Simulation summary

We ran optB86b-vdW on Pt3Bi4Te2 (P31m, No. 157) and found that its atomic volume is 27 Å³ per atom.

We ran r2SCAN on Y4PtZn3 (Im-3m, No. 229) and found that its E_form is -0.6 eV atom⁻¹.

We ran r2SCAN on YHSe (P6_3/mmc, No. 194) and found that its calculated bandgap energy is 2.3 eV.

When RbK(IO3)2 (Pm) is calculated with r2SCAN, the atomic volume is 18 Å³ per atom.

When AgScO2 (P63/mmc) is calculated with r2SCAN, averaged at 300 K, the average effective mass of holes is 2.03 m₀.

We ran Boltzmann equation in PET-MAD (on a structure that the potential relaxed and DFT didn't) on LaCdPO (P4/nmm, No. 129) (temperature: 300) and found that its MLIP-BTE ⟨κ_lat⟩ at 300 K is 6.20 W/mK, its κph at 300 K along the most thermally conductive direction, from the BTE using a machine learning potential (MLP) is 8.10 W/mK, its smallest principal value of the MLIP-based BTE lattice thermal conductivity tensor at 300 K is 2.40 W/mK, its lattice thermal conductivity anisotropy ratio κ_max/κ_min at 300 K (BTE, machine-learned potential) is 3.32, its mean phonon thermal conductivity κph at 300 K for isotopically pure material (Boltzmann transport, machine-learned force field) is 6.30 W/mK and its avg. phonon linewidth/frequency (300 K, BTE, ML potential) is 2.0 %.

When LiRhSe2 (R-3m, No. 166) is calculated with r2SCAN, the atomic volume is 18 Å³ per atom.

We ran HSE06 on Na2Ta2O5F2 (Cm, No. 8) and found that its calculated minimum direct band gap is 5.06 eV and its calculated band gap with SOC is 4.93 eV.

We ran r2SCAN+rVV10 on Ag2InRhF8 (Cm) and found that its magnetic moment is 0.0 Bohr magnetons per atom.

When Ni3Bi5S2 (P-3m1, No. 164) is calculated with r2SCAN, from the Fermi surface, the average plasma frequency is 3.85 eV.

We ran r2SCAN on SrCa3N2Br2 (Pm, No. 6) and found that its calculated bandgap energy is 2.6 eV.

When CuCdAsSe4 (I-4, No. 82) is calculated with r2SCAN with spin-orbit coupling, the Eg (r2SCAN+SOC) is 0.48 eV.

We ran r2SCAN on BaHf(BO3)2 (R-3, No. 148) and found that its K0 is 100 GPa.

When Zr2SnO6 (P312) is calculated with r2SCAN, the E_form is -3.0 eV atom⁻¹.

We ran r2SCAN+rVV10 on AlI2Br (Cmc2_1, No. 36) and found that its calculated bandgap energy is 3.6 eV.

When KTl2 (Fd-3m, No. 227) is calculated with r2SCAN, the photon-energy span of the optically clear window above the lowest-lying plasmon mode is 0.07 eV, the width of the energy window where the principal components of Re ε differ in sign is 0.00 eV, the CIELAB chroma is 2, the lightness index L* is 95, the CIE a* is -1 and the colour coordinate b* is 1.

We ran r2SCAN+D4 on CuHgAlBr6 (C2) and found that its E_form is -0.8 eV atom⁻¹.

We ran r2SCAN on SrZn4Al (Cmmm) and found that its crystal density is 5.62 g/cm3, its energy relative to competing phases is 28 meV atom⁻¹, its cohesive energy is 2.13 eV atom⁻¹ and its DOS at the Fermi level is 0.26 per eV per atom.

We ran r2SCAN+D4 on 2H-MoSeS (P63mc) and found that its crystal density is 5.91 g/cm3 and its energy relative to competing phases is 6 meV atom⁻¹.

When ZrCl4 (P2/c, No. 13) is calculated with r2SCAN, of the electrons alone, the birefringence Δn is 0.114 and the refractive index is 1.775.

We ran r2SCAN+rVV10 on In2S3 (Pbcn) and found that its magnetic moment is 0.0 Bohr magnetons per atom.

We ran r2SCAN on La2Zn17 (R-3m, No. 166) and found that its atomic volume is 16 Å³ per atom. Experimentally, it has a volume of 16.89 Å³/atom (diffraction).

We ran optB86b-vdW on CaMg4Sb2Te2 (R-3m) and found that its atomic volume is 27 Å³ per atom.

We ran r2SCAN on Lu2Zr3O9 (P-1, No. 2) (remark: without LO-TO splitting) and found that its maximum zone-center phonon frequency (no LO-TO splitting) is 698 cm-1.

When Ag4(PO4)I (P2_1/m, No. 11) is calculated with r2SCAN, the CBM effective mass is 0.33 m₀.

We ran r2SCAN+rVV10 on Sr2NbO3N (Imm2, No. 44) and found that its magnetic moment is 0.0 Bohr magnetons per atom.

We ran r2SCAN+rVV10 on MoPb12S2 (R3m, No. 160) and found that its crystal density is 10.62 g/cm3, its energy relative to competing phases is 46 meV atom⁻¹, its cohesive energy is 3.45 eV atom⁻¹ and its DOS at the Fermi level is 0.53 per eV per atom.

When Na2SrBe2H8 (R-3m, No. 166) is calculated with r2SCAN+rVV10, the magnetic moment is 0.0 Bohr magnetons per atom.

When ScZr2TcGe2 (Immm) is calculated with r2SCAN, the E_form is -0.8 eV atom⁻¹.

When WSb2O6 (Pc) (gap: HSE06, wavelength: 1310, thickness: 500) is calculated with an independent-particle absorption spectrum (r2SCAN, shifted to HSE06's gap), the calculated absorption onset relative to the band gap is 0.45 eV, the spread in the absorption edge across light polarizations is 0.08 eV, the α(1310 nm) is 0.00 per μm, the theoretical maximum solar cell efficiency for a film 500 nm thick is 2.7 %, the refractive index at 1310 nm is 2.32 and the birefringence Δn at 1310 nm is 0.154. Experimentally, WSb2O6 (tungstibite, P21212) has a refractive index of 2.285 (single crystal, at 589 nm, least principal value).

We ran r2SCAN on Ba8Hf7TiO24 (P4mm, No. 99) and found that its magnetic moment is 0.0 Bohr magnetons per atom.

We ran r2SCAN on CsY3Zn4Te2 (R-3m) and found that its spin polarization of the current (negative for minority spin) is 0.0 %, its minimum plasma frequency over all directions is 0.33 eV, its maximum plasma frequency over all directions is 2.62 eV, its ρλ product is 46.3 10⁻¹⁶ Ω m², its product of bulk resistivity and mean free path along the most favourable axis is 31.3 10⁻¹⁶ Ω m² and its rms Fermi velocity is 3.64 10⁵ m/s.